Calculated properties

monoclinic CaYLi2Pb2 intermetallic in C2/m / PET-OMat-S (machine-learned potential) / atomic volume: 25 Å^3/atom
tetragonal cadmium lanthanum germanide Cd3La4Ge in P4/mmm / GGA-PBEsol / atomic volume: 28 Å^3/atom
monoclinic manganese gold oxide MnAuO3 in P2_1/m / GGA-PBEsol (remark: not the ground state) / atomic volume: 13 Å^3/atom
tetragonal zirconium titanium vanadium germanide ZrTiV4Ge4 in P4/m / PET-OMat-S (machine-learned potential) / atomic volume: 15 Å^3/atom
cubic potassium sodium hydride K3NaH4 in Pm-3m / r2SCAN+D3(BJ) / atomic volume: 20 Å^3/atom
CaRuO3 in R-3c / SevenNet-l3i5 (machine-learned potential) / atomic volume: 12 Å^3/atom; vs observed: CaRuO3 (Pnma): volume 11.29 Å³/atom (diffraction)
orthorhombic Ta6Cu3Pd intermetallic in Amm2 / EAM (force field) / atomic volume: 16 Å^3/atom
rhombohedral NaLi2MoO3F3 in R3 / DFT-LDA / atomic volume: 11 Å^3/atom
hexagonal tantalum molybdenum nitride TaMoN2 in P-6m2 / r²SCAN / atomic volume: 10 Å^3/atom
Sc4CNS2 in P2/m / HSE / atomic volume: 15 Å^3/atom
MgNi4As2 in P42/mnm / r2SCAN+rVV10 / atomic volume: 13 Å^3/atom
D019 Ni3In / PET-OMat-S (machine-learned potential) / atomic volume: 13 Å^3/atom